Computed values

We ran DFT (PBEsol) on AlN (P63/mmc) (starting prototype: NiAs) and found that its volume is 8.5 Å³/atom. In experiments on AlN (P63mc), the volume is 10.43 Å³/atom (diffraction). We ran PET-OMat-S (machine-learned potential) on MgCdHF3 (Cmcm) (external pressure of 6 GPa) and found that its volume is 12.1 Å³/atom. When KScSn2O6 (Amm2) is calculated with DFT (r2SCAN), the volume is 13.3 Å³/atom. When B4N3P (Imm2) is calculated with GFN1-xTB (tight binding), the volume is 10.3 Å³/atom.